Calculated properties

1. 1T-PdTe2: r²SCAN+rVV10 volume per atom 24.5 A^3/atom; vs lab value: volume 23.90 Å³/atom (113 K, diffraction)
2. HfMoO4 (C2/m): r2SCAN meta-GGA net magnetic moment μ 0.00 μB per atom
3. Li2HfSe3 (C2/m): r²SCAN+rVV10 net magnetic moment μ 0.00 μB per atom
4. kesterite Ag2ZnSiSe4, neutral selenium monovacancy: r²SCAN+rVV10 change in total supercell magnetisation on introducing a vacancy 0.00 Bohr magnetons
5. Pt6AlGe (I-42m), interstitial H: r2SCAN meta-GGA single-atom hydrogen binding energy in the host -0.52 eV, relaxation volume of one H interstitial 5.0 Å3, ΔM_tot of the cell on adding one H atom 0.00 Bohr magnetons
6. Sc3MgIr4 (R-3m): r2SCAN meta-GGA crystal elongation from the Wulff construction 1.01, Wulff shape flatness 1, Wulff-averaged surface energy 2.21 J m⁻², E_form (5 nm NP) -0.684 eV per atom, equilibrium crystal shape (ECS) sphericity Ψ 0.96
7. CuAlSnSe4 (I-4): HSE06 hybrid DFT calculated minimum vertical gap between the valence and conduction bands 1.24 eV, calculated Eg^SOC 1.15 eV; vs lab value: CuAlSnSe4 (tetragonal): band gap 1.9 eV
8. HfTeSe4 (P2/m), (100) surface: band alignment in G0W0 (on r²SCAN's bands) G0W0 ionization potential of the most stable surface 6.26 eV, electron affinity χ at the G_0W_0 level 4.94 eV
9. Sc6S5 (C2/m): r²SCAN+rVV10 mass density 3.51 g/cm^3, E_compound − E_competing phases 5 meV per atom, E_coh 5.66 eV per atom, density of states at the Fermi energy 0.43 per eV per atom
10. (010)-oriented NbRuB surface (Cmcm): r2SCAN meta-GGA (remark: on (010), next to Ru) activation barrier Ea for H2O(ads) dissociation calculated with the r2SCAN functional 0.65 eV, r²SCAN transition state energy for dissociative chemisorption of H2O -0.257 eV, r2SCAN energy of H2O fragments coadsorbed on neighboring sites -1.71 eV
11. La2Rh4P3 (I-4m2): r2SCAN meta-GGA crystal elongation from the Wulff construction 1, Wulff shape flatness 1.066, Wulff-averaged surface energy 1.30 J m⁻², E_form (5 nm NP) -1.053 eV per atom, equilibrium crystal shape (ECS) sphericity Ψ 0.92
12. Gd7Ni8AlO16 (P-1): HSE06 hybrid DFT volume per atom 15.2 A^3/atom
13. InSiS3 (P-31m): r2SCAN meta-GGA volume per atom 23.0 A^3/atom
14. SrGe(BO3)2 (R-3): r2SCAN meta-GGA volume per atom 10.8 A^3/atom
15. Se2O5 (P21/c): derived from HSE06, and from the study of self-trapping (r²SCAN+rVV10, with the carrier's self-interaction removed), with any spin-orbit correction calculated conduction band minimum relative to the small hole polaron level, with any spin-orbit correction to Eg 2.53 eV
16. K2Zn2Mo3O12 (P21/c): r²SCAN+U mass density 3.74 g/cm^3, E_compound − E_competing phases -9 meV per atom
17. Ba3In2O5F2 (I4/mmm): r2SCAN meta-GGA ΔEf -2.79 eV per atom
18. In3GaO6 (R-3), neutral gallium monovacancy: r2SCAN meta-GGA change in total supercell magnetisation on introducing a vacancy 1 Bohr magnetons
19. CuIn2AsTe2 (I-4m2), temperature: 300: Boltzmann equation in PET-MAD, on a structure that the potential relaxed and DFT didn't mean ratio of phonon linewidth to phonon frequency at room temperature from the Boltzmann equation with MLIP force constants 1.29 %, κC/(κP + κC) at room temperature (phonon BTE, ML potential) 0.71 %, fractional four-phonon scattering rate Γ4/Γ_tot of heat-carrying phonons at room temperature from the Boltzmann transport equation (BTE) using an ML interatomic potential 18.4 %, phonon mean free path at which the normalized cumulative κL reaches 0.5 (BTE with an MLFF, T = 300 K) 151.9 nm
20. InZr3N2 (P63/mmc), (0001) surface, slab: large: the study of adsorption in BEEF-vdW (on RPBE's structures) Bayesian error estimate for the CO adsorption energy (BEEF-vdW) 0.29 eV
21. (100)-oriented Sc2CuGa8 surface (P4/mmm): r2SCAN meta-GGA surface formation energy 0.97 J m⁻²
22. Cu2Ga2TeSe3 (C2): r²SCAN+rVV10 ΔEf -0.49 eV per atom
23. Ca2LaGa4 (Immm): r2SCAN meta-GGA ΔEf -0.66 eV per atom
24. BeSnSb2 (I-42d): HSEsol calculated minimum vertical gap between the valence and conduction bands 0.75 eV, mass density 5.67 g/cm^3, E_compound − E_competing phases -28 meV per atom